Computed values

orthorhombic BiFeLa (Pnma); PBE; magnetization M 0.66 μ_B/atom
In2GaAs3 (P3m1); MACE-MPA-0 (machine-learned potential); ΔHf -0.26 eV/atom
cubic cesium tin(IV) bromide (Cs₂SnBr₆) (Fm3̄m), in the unit cell of Cs₂SnI₆; PET-MAD-S 1.6 (machine-learned potential); longitudinal wave velocity of the polycrystalline aggregate 1.444 km s⁻¹; polycrystalline shear wave velocity 0.972 km s⁻¹; Debye characteristic temperature from elastic data 88.90 K
trigonal Zr₂NbO₆ (P3̄m1), (112̄0) in-plane biaxial strain of +0.5%; PBE; lattice strain Δd/d0 of the (112̄0) planes -0.527 %
rhombohedral strontium nitride chloride (Sr₂NCl) (R3̄m); PBE (remark: without LO-TO splitting); highest optical phonon frequency at Γ 375 1/cm
CaEuTi2O6 (I-42m); LDA; ΔHf -3.56 eV/atom
W2Mo2S7Se (P3m1); PBE+D3(BJ); lowest ω_opt(Γ) (< 0 if imaginary) 19.62 1/cm
trigonal Zn₂CdO₃ (P3m1); PBEsol (remark: doubtful); isotropic shear modulus μ (Hill approximation) 28.35 GPa; modulus of elasticity (Hill average) 79.08 GPa; elastic constant C11 159.8 GPa; elastic constant C12 100.9 GPa; elastic constant C13 101.3 GPa; elastic constant C33 210.7 GPa
tetragonal Al₂Ga₃InP₆ (P4̄m2); PBEsol; harmonic average of the effective mass of holes over crystal directions 0.255 m_0
monoclinic TiWO₄ (P2₁/c), [100] axis strained uniaxially by -2%; PET-OMat-S (machine-learned potential); cell volume per atom 11.5 Å³/atom
CrB-type AlZr (Cmcm); r2SCAN; ΔHf -0.53 eV/atom [observed: formation enthalpy = -85 kJ/mol, or -0.44 eV/atom]
trigonal Al₂Mo₃Ti₃C₄ (P3m1), (101̄0) in-plane biaxial strain of +2%; PBE; cell volume per atom 12.8 Å³/atom
B4N3P (P3m1); PET-OMat-S (machine-learned potential); cell volume per atom 7.2 Å³/atom
HfTi3 (Imm2), -1.2% uniaxial strain along [100]; vdW-DF2; cell volume per atom 19.4 Å³/atom
trigonal NiCoK₂O₄ (P3̄m1); PBE; magnetization M 0.13 μ_B/atom
orthorhombic NiCoNbY (Amm2), under 6 GPa; r2SCAN; cell volume per atom 15.8 Å³/atom
L10 PdZn (P4/mmm), +0.8% uniaxial strain along [001]; PET-MAD-S 1.6 (machine-learned potential); cell volume per atom 13.9 Å³/atom [observed: unstrained PdZn (P4/mmm): volume = 14.06 Å³/atom (diffraction)]
rhombohedral GST124 (GeSb₂Te₄) (R3̄m), (0001) in-plane biaxial strain of -1%; PBEsol; lattice strain Δd/d0 of the (0001) planes 1.206 %
monoclinic Zn₂CdMgSi₂O₈ (C2), (010) in-plane biaxial strain of -1.5%; PBEsol (remark: doubtful); harmonic average of the effective mass of holes over crystal directions 3.791 m_0
hexagonal CuTiSb (P6₃/mmc); SevenNet-l3i5 (machine-learned potential) (remark: without LO-TO splitting); highest optical phonon frequency at Γ 200 1/cm
trigonal Al₂V₃Ti₃C₄ (P3m1); MACE-MPA-0 (machine-learned potential); compression modulus 199 GPa
L1₂-ordered AgPt₃, +1.5% (110) biaxial strain, out-of-plane dimension fixed; PBEsol (remark: doubtful); average electron speed at the Fermi level 3.876 10⁵ m/s
Ge2SiN4 (Imma), -3% biaxial strain in the (001) plane, other dimensions held; HSE06@PBE; computed electronic band gap 3.57 eV
tetragonal Hg₅S₄Te (I4̄m2), in the unit cell of Cd₅S₄Te; PBEsol; mean distance to the closest neighbouring atom 2.562 Å; mean bond length between the Hg site and its 4 nearest neighbours 2.585 Å
cubic TiHfSr₂O₆ (Fm3̄m); PBEsol; total energy with respect to the Amm2 structure -9.60 meV per atom
CdHgZn2S4 (Cm); r2SCAN; shortest bond length from Hg to its first coordination sphere 2.516 Å; longest Hg–X distance (X = first-shell neighbor) 2.545 Å
monoclinic Cr₂CuS₂Te₂ (Cm); MACE-MPA-0 (machine-learned potential) (remark: without LO-TO splitting); highest optical phonon frequency at Γ 327 1/cm
tetragonal TaGeSi (I4mm); PET-OMat-S (machine-learned potential); cell volume per atom 15.6 Å³/atom
orthorhombic NbTaN₂ (Imm2); PBE; cell volume per atom 11.0 Å³/atom
hexagonal MgK₆Te₄ (P6₃mc); PET-MAD-S 1.6 (machine-learned potential); isotropic shear modulus μ (Hill approximation) 6.87 GPa; modulus of elasticity (Hill average) 18.01 GPa; elastic constant C11 28.25 GPa; elastic constant C12 12.81 GPa; elastic constant C13 12.46 GPa; elastic constant C33 16.41 GPa
rhombohedral MnNi (R3̄m); PBE (remark: doubtful); mean density of states in a window of roughly ±0.2 eV centred on EF 1.639 states/eV per atom; average electron speed at the Fermi level 2.807 10⁵ m/s
B2 TiNi (Pm3̄m); PBE; cell volume per atom 13.6 Å³/atom [observed: TiNi (P21/m): volume = 13.68 Å³/atom (diffraction)]